Computed values

| Formula | Symmetry | System | experiment | Functional | V/N [Å3/atom] |
|---|---|---|---|---|---|
| Al2O3 | #160 | +3% (0001) biaxial strain | unstrained Al2O3 (R-3c): volume = 8.48 Å³/atom (diffraction) | rigid-ion Morse (force field) | 9.1 |
| NaCaSb | #216 | - | - | PET-OMat-S (machine-learned potential) | 33.7 |